We ran DFT-PBEsol on Ni3Nb3C [Fd-3m, no. 227] and found that its ΔE_f is -0.35 eV per atom.
When α-VSr2O4 [I4/mmm, no. 139] is calculated with r2SCAN+U, the ΔE_f is -3.01 eV per atom.
We ran r2SCAN+rVV10 on NaSrAs3O9 [P-1] and found that its ΔE_f is -1.83 eV per atom.
We ran DFT-r2SCAN on Pb3ZnZr5 [P6_3/mcm, no. 193] and found that its ΔE_f is -0.44 eV per atom.
We ran r2SCAN+U on W2FeYO8 [P-1, no. 2] and found that its ΔE_f is -2.48 eV per atom.
We ran DFT-r2SCAN on RbMo3Se3 [P63/m] and found that its ΔE_f is -0.85 eV per atom.
When AgTe2 [Pa-3, no. 205] is calculated with r2SCAN+rVV10, the ΔE_f is -0.03 eV per atom.
When pyroxene-type GaBiO3 is calculated with DFT-r2SCAN, the ΔE_f is -1.69 eV per atom.
Experiment gives Cu3(AsO4)2 (P21/c) a formation enthalpy of -1522.6 kJ/mol, or -1.2139 eV/atom (298 K). When copper(II) arsenate [P-1, no. 2] is calculated with r2SCAN+U, the ΔE_f is -1.18 eV per atom.
Experimentally, Ni2SiO4 (Fd-3m) has a formation enthalpy of -328 kcal/mol (spinel, 298 K). When Ni2SiO4 [Fd-3m] is calculated with DFT-HSE06, the ΔE_f is -2.10 eV per atom.
When Cu2NiSiO5 [C2/m] is calculated with DFT-r2SCAN, the ΔE_f is -1.56 eV per atom.
We ran DFT-r2SCAN on Cs2TeO4 [Pnma] and found that its ΔE_f is -1.53 eV per atom.
When VTi2O4 [Cc, no. 9] is calculated with DFT-HSE06, the ΔE_f is -2.79 eV per atom.
When TiTe2 (P-3m1) is measured, the formation enthalpy is -50.9 kcal/mol, or -0.736 eV/atom. We ran r2SCAN+D4 on CdI2-type titanium ditelluride and found that its ΔE_f is -0.83 eV per atom.
We ran r2SCAN+rVV10 on In2Bi2Te5 [P-3m1, no. 164] and found that its ΔE_f is -0.27 eV per atom.
We ran r2SCAN+rVV10 on niobium trisulfide-I and found that its ΔE_f is -0.95 eV per atom.
In experiments on BaSi2 (Pnma), the formation enthalpy is -140 kJ/mol (powder, Knudsen effusion vapour pressures). When orthorhombic barium disilicide is calculated with r2SCAN+rVV10, the ΔE_f is -0.47 eV per atom.
We ran DFT-r2SCAN on SnPbCa2Te4 [P4/mmm, no. 123] and found that its ΔE_f is -1.15 eV per atom.
We ran DFT-r2SCAN on Al2Hf [I4_1/amd, no. 141] and found that its ΔE_f is -0.48 eV per atom.
We ran DFT-r2SCAN on Ni4La2GeP3 [P4mm, no. 99] and found that its ΔE_f is -0.98 eV per atom.
When ScSb5O9 [Cm] is calculated with r2SCAN+rVV10, the ΔE_f is -1.72 eV per atom.
When YF3 (Pnma) is measured, the formation enthalpy is -410.7 kcal/mol (orthorhombic, 298 K). We ran DFT-r2SCAN on β-yttrium fluoride and found that its ΔE_f is -4.49 eV per atom.
When stannite CuZn2InS4 [I-42m] is calculated with DFT-r2SCAN, the ΔE_f is -0.81 eV per atom.
When Na6OTe2 [Fm-3m] is calculated with r2SCAN+rVV10, the ΔE_f is -1.14 eV per atom.